| Formula | Symmetry | Functional | Remark | top zone-centre optical mode [cm^-1] | measured |
|---|---|---|---|---|---|
| spinel ZnSc2S4 | - | DFT (r2SCAN) | without LO-TO splitting | 379 | - |
| orthorhombic K2NaInP2 | No. 72 | r²SCAN+rVV10 | without LO-TO splitting | 273 | - |
| dittmarite-type NH4NiPO4·H2O | - | r²SCAN+U+rVV10 | without LO-TO splitting | 3559 | - |
| rhombohedral PtSn3S8 | No. 166 | r²SCAN+rVV10 | without LO-TO splitting | 337 | - |
| hexagonal LaHBr2 | No. 194 | r²SCAN+rVV10 | without LO-TO splitting | 1019 | - |
| zircon-type YAsO4 | No. 141 | DFT (r2SCAN) | without LO-TO splitting | 887 | highest zone-centre phonon = 888 cm⁻¹ (powder, Raman) |
| SrMgAsF | P4/nmm | DFT (r2SCAN) | without LO-TO splitting | 338 | - |
| ScInF6 | R-3 | DFT (r2SCAN) | without LO-TO splitting | 618 | - |
| double perovskite Sr2NiTeO6 | No. 12 | r²SCAN+U | without LO-TO splitting | 744 | highest zone-centre phonon = 762 cm⁻¹ (powder, Raman) |
| orthorhombic Ba2ScGaSe5 | No. 36 | r²SCAN+rVV10 | without LO-TO splitting | 290 | - |
| HgIn4P4S | R3m | r²SCAN+rVV10 | without LO-TO splitting | 341 | - |
| triclinic AgCoPO4 | No. 2 | r²SCAN+U | without LO-TO splitting | 1125 | - |